First-principles data

Task: estimate the DFT-PBEsol result for a free-standing 2D crystal of sodium tetraiodoindate (NaInI$_{4}$).
Answer: conduction band minimum below the vacuum level 4.78 eV

Task: estimate the vdW-DF-cx result for Hf3ZrS8 (P-4m2) (on the lattice of Hf3TiS8).
Answer: orientationally averaged effective hole mass (harmonic average) 0.348 mₑ

Experimentally, unstrained InN (P63mc) has a volume of 15.39 Å³/atom (diffraction).
Task: estimate the GFN1-xTB (tight binding) result for indium nitride (InN) (+0.8% axial strain in the [0001] direction).
Answer: volume 17.5 A^3/atom

Measurements on AgGaSe2 (I-42d) find a C33 of 70.7 GPa (inelastic neutron scattering), a C44 of 21.2 GPa (inelastic neutron scattering) and a Debye temperature of 156 K (chalcopyrite).
Task: estimate the DFT-r2SCAN result for chalcopyrite silver gallium selenide.
Answer: elastic stiffness constant C$_{33}$ 66.78 GPa, elastic stiffness constant C$_{44}$ 20.56 GPa, Poisson's ratio (Hill) 0.364, speed of sound (longitudinal, polycrystalline) 3.794 km s⁻¹, polycrystalline transverse sound velocity 1.754 km s⁻¹ and elastic-constant Debye temperature T$_{D}$ 201.5 K

Q: What does PET-MAD-S 1.6 (machine-learned potential) give for ZnHgTe$_{2}$ (P$\bar{4}$m2, no. 115) (+0.5% biaxial strain parallel to (001))?
A: The volume is 31.9 A^3/atom.

Task: estimate the r2SCAN+D3(BJ) result for Bi2Sb4Te9 (P-3m1) (-1.5% biaxial strain in the (0001) plane).
Answer: ε$_{⊥}$ (normal to the (0001) plane) 1.711 %

Q: What does DFT-r2SCAN give for ZnGaAlO4 (Imma) (+4.5% biaxial strain in the (100) plane)?
A: The a is 5.616 Å, the cell length b is 6.108 Å, the unit cell dimension c is 8.603 Å, the crystal density is 5.088 g/cm³, the mean NN distance is 1.967 Å and the minimum first-shell coordination distance d$_{min}$ of O is 1.932 Å.

Q: What does DFT-PBE give for CdZnMo$_{2}$O$_{8}$ (P2, no. 3) (+1.6% biaxial strain parallel to (100))?
A: The m$_{e}$* is 1.50 mₑ.

Q: What does revPBE give for a free-standing 2D crystal of Sc$_{2}$SeTe$_{2}$?
A: The conduction band minimum below the vacuum level is 4.79 eV.

In experiments on unstrained SiC (4H, P63mc), the band gap is 3.1 eV (298 K).
Q: What does GW (G₀W₀@PBEsol) give for 4H-silicon carbide (+1% biaxial strain parallel to (11$\bar{2}$0))?
A: The calculated E$_{gap}$ is 2.94 eV.

Task: estimate the optB86b-vdW result for HfNbV$_{2}$O$_{8}$ (P2, no. 3) (FM ordering).
Answer: DOS within ~0.4 eV of E$_{F}$ 0.448 states/eV per atom, spin polarization around the Fermi energy 97.21 % and maximum atom-resolved spin moment 1.491 Bohr magnetons

As measured, ZrS2 (P-3m1) has a band gap of 1.68 eV (n-type).
Task: estimate the DFT-PBEsol result for ZrS2 (I41/amd) (remark: doubtful: the gap is so narrow that the bands may be crossed or inverted).
Answer: calculated E$_{gap}$ 0.14 eV

Experiment gives unstrained BaTiO3 (Pm-3m) a volume of 12.86 Å³/atom (diffraction).
Task: estimate the DFT (LDA) result for cubic barium titanate (Pm$\bar{3}$m, no. 221) (+3% axial strain in the [111] direction).
Answer: volume 12.5 A^3/atom

Task: estimate the DFT-PBEsol result for Co$_{3}$Au$_{3}$Sn$_{2}$ (P$\bar{6}$m2, no. 187) (+3% biaxial strain parallel to (0001)).
Answer: DOS within ~0.2 eV of E$_{F}$ 1.085 states/eV per atom, spin polarization around the Fermi energy -56.79 %, maximum atom-resolved spin moment 1.117 Bohr magnetons, E$_{strain}$ 10.81 meV per atom and average in-plane normal stress (+ tensile, − compressive) 3.487 GPa

Q: What does DFT-PBEsol give for Ta$_{2}$Nb$_{2}$Mo$_{2}$C$_{3}$ (C2/m, no. 12) (+3% biaxial strain parallel to (001))?
A: The a is 11.39 Å, the cell length b is 3.174 Å, the unit cell dimension c is 7.051 Å, the crystal density is 10.37 g/cm³, the mean NN distance is 2.135 Å and the minimum first-shell coordination distance d$_{min}$ of Mo is 2.124 Å.

Task: estimate the MACE-MPA-0 (machine-learned potential) result for Ni$_{3}$Cu$_{4}$ (I4/mmm, no. 139) (P = 12 GPa).
Answer: volume 10.8 A^3/atom